First-principles data

crystal & symmetry & observed & theory & result \\
\hline
Cs$_2$Ba$_2$O$_3$ & R$\bar{3}$m, no. 166 & - & HSE & calculated minimum vertical gap between the valence and conduction bands 2.39 eV \\
Ca$_6$ZrS$_8$ & Fm$\bar{3}$m, no. 225 & - & HSE & calculated minimum vertical gap between the valence and conduction bands 3.08 eV \\
Cu2Ga2Te3S & C2 & - & HSE & calculated minimum vertical gap between the valence and conduction bands 1.42 eV; calculated E$_g$ (with SOC) 1.26 eV \\
ordered MoTe$_{0.5}$Se$_{1.5}$ & P3m1, no. 156 & MoTe0.5Se1.5 (alloy, P63/mmc): optical gap = 1.42 eV (1 layer, photoluminescence peak) & HSE & calculated minimum vertical gap between the valence and conduction bands 1.35 eV; calculated E$_g$ (with SOC) 1.05 eV \\
As$_{16}$S$_{17}$ & P2, no. 3 & - & HSE06+D3 & calculated minimum vertical gap between the valence and conduction bands 2.16 eV; ρ$_{calc}$ 3.63 g/cm³; decomposition energy (negative if stable) 32 meV per atom \\
beta-lithium metagallate & - & band gap = 5.6 eV (powder, optical band gap) & HSE & calculated minimum vertical gap between the valence and conduction bands 5.09 eV \\
double perovskite Ba$_2$YBiO$_6$ & - & - & HSE & calculated minimum vertical gap between the valence and conduction bands 3.86 eV \\
Cd$_3$MnS$_4$ & P$\bar{4}$3m, no. 215 & - & HSE & calculated minimum vertical gap between the valence and conduction bands 2.32 eV; calculated E$_g$ (with SOC) 2.31 eV; ρ$_{calc}$ 4.37 g/cm³; decomposition energy (negative if stable) 9 meV per atom \\
HgIn2Se4 & I-4 & band gap = 1.58 eV (experimental column of Table 2) & HSE & calculated minimum vertical gap between the valence and conduction bands 1.45 eV \\
TeSe & P3$_1$21, no. 152 & Se0.5Te0.5 (alloy, P3121): optical gap = 0.75 eV (approximate, nominal composition, optical absorption) & HSE & calculated minimum vertical gap between the valence and conduction bands 0.73 eV \\
X2 phase yttrium oxyorthosilicate & - & optical gap = 6.69 eV (8 K) & HSE & calculated minimum vertical gap between the valence and conduction bands 6.51 eV \\
C14H9N2Cl & P21 & - & HSE & calculated minimum vertical gap between the valence and conduction bands 3.38 eV \\
Ca2ZrO4 & Pbam & - & HSE & calculated minimum vertical gap between the valence and conduction bands 5.47 eV \\
TlBiSe2 & R-3m & - & HSE & calculated minimum vertical gap between the valence and conduction bands 0.50 eV \\
Ba$_6$N$_3$Br$_2$F & P$\bar{3}$m1, no. 164 & - & HSE & calculated minimum vertical gap between the valence and conduction bands 1.92 eV \\
MgPtO$_3$ & R$\bar{3}$, no. 148 & - & HSE & calculated minimum vertical gap between the valence and conduction bands 3.95 eV; calculated E$_g$ (with SOC) 3.84 eV \\